Calculated properties

- N₅Nb₄ in P-4m2: r2SCAN G 160 GPa, elastic modulus (E) 404 GPa
- Pt4GeAs7 in R3, (10-11) surface: the study of adsorption in HSE06 (starting from r2SCAN's structures) (remark: on one of two sides that nearly tie) HSE06 ΔE_ads(H) -0.51 eV, HSE06 ΔE_ads(S) 0.00 eV, E_ads(H) − E_ads(S) (HSE06) -0.51 eV
- Cu₂O₄Po in I4₁/a: r2SCAN theoretical density 8.43 g/cm³, energy above the lowest-energy combination of other phases 9 meV atom⁻¹, cohesive energy (E_coh) 3.94 eV per atom
- Cs₂O₁₂Sr₂W₃ in P2₁3, spin polarisation off: r2SCAN E_f -2.65 eV per atom
- BWO (Bi₂WO₆) in C2: r2SCAN E_f -1.83 eV per atom; vs observed: Bi2WO6 (Pca21): formation enthalpy -1441 kJ/mol (oxide-melt solution calorimetry)
- Gd₉La₇O₄₀Si₈ in P1: r2SCAN (remark: the magnetic order is undecided) net spin moment 0.11 μB/atom
- CTaTi in F-43m, dilute Cu impurity: r2SCAN enthalpy of solution of Cu 2.00 eV, ΔH_sol(Cu) at saturation 2.18 eV, change in crystal volume on incorporating a single copper impurity -2.8 Å^3, excess of the dissolution enthalpy at saturation over its element-referenced value 0.18 eV
- C₇Cd₃V₁₄ in R3m: r2SCAN net spin moment 0.00 μB/atom
- HfLi₆N₆Zr₂ in P-31m, neutral N-site vacancy: r2SCAN with the RPA's correction N vacancy formation energy with RPA correction 4.48 eV
- Co₁₆PSi₁₅ in R3: r2SCAN E_f -0.46 eV per atom
- Ge₃₁Se₂₄TcTe₈ in R3m: r2SCAN+rVV10 largest atomic magnetic moment 0.75 μB, saturation magnetization 0.01 T
- ordered Ga₁.₇₅Al₀.₂₅O₃ in R-3: r2SCAN+rVV10 compression modulus 242 GPa
- (103)-oriented Fe₂Mn₂Si₂TiW surface in I-42d, spin polarisation off: r2SCAN γ_surf 3.27 J/m2
- Fe₆K₆O₄₈Si₁₇Sn in P1: r2SCAN+U largest atomic magnetic moment 3.85 μB, saturation magnetization 0.00 T, energy change from FM to the most stable non-FM ordering -6 meV per magnetic atom
- Cu₃O₁₉Ta₇ in P6₃/m, spin polarisation off: r2SCAN volume per atom 11.7 A^3/atom
- CoFeGa₆ in Cmmm: PBEsol net spin moment 0.07 μB/atom